Calculated properties

| Formula | Space group | Case | Functional | Calculated minimum vertical gap between the valence and conduction bands [eV] | observed |
|---|---|---|---|---|---|
| CaMg2Bi2 | #164 | - | PBE+D3 | 0.63 | - |
| Ba4Ru3O10 | Cmce | - | HSEsol | 1.59 | - |
| monoclinic germanium monophosphide | #12 | - | rVV10 | 0.39 | band gap = 0.9 eV |
| iridium triarsenide | #204 | - | PBE+D3 | 0.16 | - |
| KAg2PS4 | #121 | on the r2SCAN structure | HLE17 | 2.51 | - |
| silver tantalate | #161 | - | DFT (PBE) | 2.12 | - |
| orthorhombic bixbyite dimanganese trioxide | - | - | r2SCAN0 | 3.34 | Mn2O3 (ζ, perovskite, P-1): band gap = 0.45 eV (direct) |
| paraelectric SbSI | Pnma | on the r2SCAN+rVV10 structure | r2SCANh | 2.46 | smallest direct gap = 1.88 eV (paraelectric, along c, 298 K, E parallel to c, absorption edge) |
| delafossite copper(I) gallium oxide | - | - | r2SCANh | 3.35 | CuGaO2 (Pna21): band gap = 1.47 eV (powder, diffuse reflectance absorption edge) |
| Ag2PdO2 | #71 | - | revPBE+D3 | 0.81 | - |
| AsSeI | #14 | - | r2SCAN0 | 3.40 | - |
| Bi2I4O13 | P212121 | - | BEEF-vdW | 3.32 | - |